Simulation summary

Crystal & Space group & System & Functional & Remark & Result & experiment \\
\hline
Heusler Cu2ZrAl & - & - & GGA-PBEsol & - & total magnetic moment per atom 0.00 μB per atom & - \\
RbLiZn3O4 & Cm & (010) facet & r²SCAN & - & surface formation energy 0.94 J m-2 & - \\
Fe7Ir & Im-3m & - & r2SCAN+DMFT at 600 K with a fixed double counting, paramagnetic, from the conductivity under 0.5 eV & - & DMFT plasma frequency from the optical conductivity below 0.5 eV 5.41 eV & - \\
Ca2InN & Cmcm & - & r²SCAN & - & bulk modulus K 48 GPa & - \\
Pr3AsSe2 & P-3m1 & - & r2SCAN, with independent particles & - & imaginary part of the film's refractive index at 193 nm 1.98; optical constant n of the film at a wavelength of 193 nm 2.09; thickness giving an optical density (OD) of 3 at a wavelength of 193 nm 53 nm & - \\
chalcopyrite ZnSiAs2 & - & - & r2SCAN+rVV10 & - & crystallographic density D_x 4.76 g/cm3; energy relative to the most stable decomposition products -112 meV per atom; E_coh 3.42 eV/atom & density 4.7 g/cm³ (chalcopyrite) \\
MgPd6Ga & Cmmm & - & r²SCAN & - & imaginary part of the interband dielectric function averaged over 800–2500 nm 39.7; mean absorption cross section per unit volume of a small sphere in water at wavelengths from 700 to 1350 nm 5.1 μm² per μm³; mean absorption cross section per unit volume of a small sphere in water at wavelengths from 400 to 700 nm 18.5 μm² per μm³ & - \\
Fe8Ga2Sn & C2/m & - & r2SCAN+DMFT at 600 K with a fixed double counting, paramagnetic, with an assumed rate for phonons & - & electrical resistivity at 600 K from dynamical mean-field theory 154 μΩ·cm; S(600 K) from paramagnetic DMFT -2 μV/K & - \\
chalcopyrite CuBSe2 & I-42d & gap: HSE06, wavelength: 589, thickness: 500 & r2SCAN+rVV10 & - & theoretical Kane energy at the minimum direct band gap 0.00 eV & - \\
Sr3Fe3SbSi2O14 & P321 & - & r2SCAN+U & the magnetic order is undecided & total magnetic moment per atom 0.22 μB per atom & - \\
LaLu3S6 & P21/m & - & Boltzmann equation in r2SCAN & - & off-diagonal share of the lattice thermal conductivity at room temperature from r2SCAN Boltzmann transport 5.71 %; r2SCAN Boltzmann-transport lattice thermal conductivity anisotropy (highest/lowest direction) at room temperature 1.77; lattice thermal conductivity along the least conductive direction at room temperature (r2SCAN) 2.45 W m⁻¹ K⁻¹; r2SCAN BTE mode-averaged phonon linewidth normalized by frequency at room temperature 1.68 %; r2SCAN BTE lattice thermal conductivity at room temperature, averaged over x, y and z 3.40 W m⁻¹ K⁻¹ & - \\
ternary skutterudite Rh2Ge3Se3 & - & - & r2SCAN's bands fitted to HSE06's (with spin-orbit coupling) & - & electronic band gap used (HSE06 hybrid functional, spin-orbit effects included) 0.97 eV & - \\
CuSn4S8 & F-43m & - & r²SCAN & - & total magnetic moment per atom 0.00 μB per atom & - \\
CsCl-type TiRu & - & - & r²SCAN & - & ΔE_f -0.84 eV/atom & formation enthalpy -0.7981 eV/atom (calorimetry) \\
ordered InSb0.5P0.5 & P-4m2 & - & r2SCAN+rVV10 & - & total magnetic moment per atom 0.00 μB per atom & - \\
YCoNi & Imma & - & r²SCAN & - & total magnetic moment per atom 0.00 μB per atom & - \\